Computed values

HSE06+D3 run on magnesium molybdate (MgMoO4) (space group C2/c), two-dimensional (2D) nanosheet, 2 layers finished: electron affinity χ = 4.42 eV
DFT (r2SCAN) run on Ba2Cd2Se3SO16 (space group P1) finished: formation energy referenced to the R-3 phases of BaCdS2O8 and BaCdSe2O8 = 1.881 meV per atom
DFT (r2SCAN) run on AgSn (space group I4/m), (110) surface, 7.5 Å film finished: ⟨d_NN⟩ = 2.888 angstrom, vertical distance between the film's topmost and bottommost nuclei = 6.376 angstrom, minimum interatomic distance = 2.848 angstrom
DFT-PBEsol run on Zn3PbSe4 (space group Pm-3m) finished: calculated bandgap = 0.00 eV
r²SCAN+rVV10 run on δ-WN (space group P-6m2), Y substituting for W, 1 in 18 (remark: doubtful: the cells may differ in a second way, such as a distortion that only some of them made, so their differences needn't come from the stated change) finished: substitution energy E_sub = -3.26 eV
DFT (r2SCAN) run on B3NPAs (space group Cm), neutral B on the As site, 24-atom cell finished: mean density of states in a window of roughly ±0.4 eV centred on E_F = 0.091 states/eV per atom
DFT (r2SCAN) run on MgPtNiAl (space group F-43m), (110) surface, 8.5 Å film finished: mean density of states in a window of roughly ±0.2 eV centred on E_F = 0.381 states/eV per atom
DFT (r2SCAN) run on SrSn5Te6 (space group C2/m), Ga dopant on a Sn site (site 3 of 3), 1 in 15 finished: average distance from the impurity site to the 6 nearest atoms = 3.213 angstrom
RS-DDH run on tetragonal scheelite bismuth vanadate (space group I4_1/a), Re dopant on a vanadium site, 1 in 4 (remark: doubtful) finished: total spin magnetic moment of the cell = 0.500 Bohr magnetons, largest single-site spin moment (m_max) = 0.146 Bohr magnetons
DFT (LDA) run on Ru5Ni (space group R32), Cu dopant on a Ni site, 1 in 4 finished: mean density of states in a window of roughly ±0.4 eV centred on E_F = 0.983 states/eV per atom
hybrid DFT (HSE06) run on MgAl2O4 (space group Cmcm), Ag substituting for Al, 1 in 12 finished: cell parameter a = 2.815 angstrom, b = 9.265 angstrom, c-axis lattice parameter = 9.370 angstrom, average distance from the impurity site to the 6 nearest atoms = 2.091 angstrom, relative change in volume per atom = 2.829 %
DFT (r2SCAN) run on Ni3Sn (space group Pmmn) finished: cell volume per atom = 12.6 A^3/atom [measured: Ni3Sn (Fm-3m): volume 13.37 Å³/atom (diffraction)]
hybrid DFT (HSE06) run on wurtz-kesterite Li2ZnSnSe4, S dopant on a Se site (site 2 of 4), 1 in 16 finished: substitution energy E_sub = -0.14 eV
DFT (r2SCAN) run on Y5PtZn4 (space group P4/mmm), (101) surface, 13.8 Å film finished: WF = 3.44 eV
HISS run on In4Ga3AlSe8 (space group P-42m), Zn substituting for In, 1 in 8 finished: mean density of states in a window of roughly ±0.4 eV centred on E_F = 0.062 states/eV per atom
PET-OMAD-S (machine-learned potential) run on Zr2TaSi2 (space group P4/mbm) finished: E_form = -0.90 eV per atom
DFT (LDA) run on Mg5Au6Ga (space group C2/m), neutral Ga-on-Mg antisite (next to 8 Au, 2 Ga and 4 Mg), 24-atom cell, from the pure elements finished: defect formation enthalpy ΔH_f = 1.07 eV
HLE17 run on D022 NbPd3 finished: mean density of states in a window of roughly ±0.4 eV centred on E_F = 0.628 states/eV per atom
DFT (r2SCAN) run on Ti4MoAl3 (space group Cm) finished: mean density of states in a window of roughly ±0.4 eV centred on E_F = 0.775 states/eV per atom
hybrid DFT (HSE06) run on La3TiSb5 (space group P6_3/mcm), Zr dopant on a Ti site, 1 in 4 finished: substitution energy E_sub = -0.62 eV
hybrid DFT (HSE06) run on CoCu2Al4 (space group C2/m) (remark: doubtful: it includes the strain energy of another functional's geometry) finished: E_form = -0.01 eV per atom
OFR2 run on Cd3SSe2 (space group Cc), (010) surface, 19.1 Å film finished: calculated bandgap = 1.17 eV
MACE-MPA-0 (machine-learned potential) run on Ta2PdAl3 (space group P6_3/mmc), neutral Al vacancy, 36-atom cell, from the pure elements finished: defect formation enthalpy ΔH_f = 1.75 eV
MACE-MPA-0 (machine-learned potential) run on Sc2Mn2SiGe (space group Pmn2_1) (remark: not the ground state) finished: bulk modulus = 88 GPa
r²SCAN+D3(BJ) run on silicon diselenide (SiSe2) (space group P2_1/c), S dopant on a Se site (site 3 of 4), 1 in 32 finished: substitution energy E_sub = -0.44 eV
DFT (r2SCAN) run on Ag5Ga4 (space group I4/mmm), (110) surface, 14.0 Å film (remark: doubtful: the cells may differ in a second way, such as a distortion that only some of them made, so their differences needn't come from the stated change) finished: WF = 4.36 eV
OFR2 run on Ni4Au2Sn7, (001)-cut slab, about 8 Å thick (on the ordered crystal's own axes) finished: WF = 4.66 eV
DFT-PBEsol run on HfNbCoSi2 (space group C2/m) (remark: without LO-TO splitting) finished: highest optical phonon frequency at Γ = 476 cm-1
DFT (r2SCAN) run on Sc4O (space group Pm-3m) finished: cell parameter a = 4.552 angstrom
DFT-PBEsol run on YScSe2 (space group P4/mmm), Cl dopant on a Se site (next to 2 Sc and 4 Y), 1 in 16 finished: substitution energy E_sub = 1.00 eV
SOGGA11 run on PbTi3O7 (space group P21/m), Sb substituting for Ti (site 3 of 3), 1 in 12 finished: total spin magnetic moment of the cell = 0.998 Bohr magnetons, largest single-site spin moment (m_max) = 0.147 Bohr magnetons
TASK run on 1T-PtS2 (space group P-3m1) finished: calculated widest gap in the density of states around E_F = 0.716 eV, calculated electronic gap between occupied and empty levels = 0.716 eV [measured: band gap 0.7 eV (powder, quoted from Hulliger)]